Computed values

- HfNbS4 (C2/m): r2SCAN+D3(BJ) formation energy -1.5 eV/atom
- cubic Al4 Ir3 Pt1 (Im-3m, cubic): MACE-MPA-0 (machine-learned potential) formation energy -0.9 eV/atom
- Al2 Br3 P3 Si2, ultrathin sheet: N12-SX (remark: doubtful) CBM depth below vacuum 3.1 eV
- hexagonal N (P6<sub>3</sub>/mmc, hexagonal): PBEsol+D3 calculated energy band gap 7.0 eV; vs experiment: N2 (Pa-3): optical gap = 8.5 eV (film, 6 K, VUV absorption)
- scheelite-type SrMoO<sub>4</sub>: r²SCAN reciprocal of the direction-averaged inverse hole effective mass 2.477 mₑ
- orthorhombic C1 Si4 (Imm2, orthorhombic): PBEsol cell volume per atom 15 A^3/atom
- GdInS2 (R-3m): revPBE0 maximum local spin moment 6.861 μB
- orthorhombic Ti5 Zn3 (Cmmm, orthorhombic), on the lattice of Ti5Al3: HISS+SOC calculated energy band gap 0.0 eV
- cubic Fe1 Ga1 Mn6 O2 (Fm-3m, cubic): r²SCAN magnetic moment per atom 2.4 μB per atom
- rhombohedral Cd2 Mg1 Te4 Zn1 (R3m, rhombohedral), -0.75% biaxial strain in the (0001) plane: r²SCAN lattice strain Δd/d<sub>0</sub> of the (0001) planes 0.577 %
- trigonal Mn1 Te4 Zr1 (P-3m1, trigonal), on the lattice of TiMnTe4: rev-vdW-DF2 magnetic moment per atom 0.4 μB per atom
- C4H12F4O2S2Pb2 (P-1), at 4.5 GPa: r2SCAN+rVV10 cell volume per atom 9 A^3/atom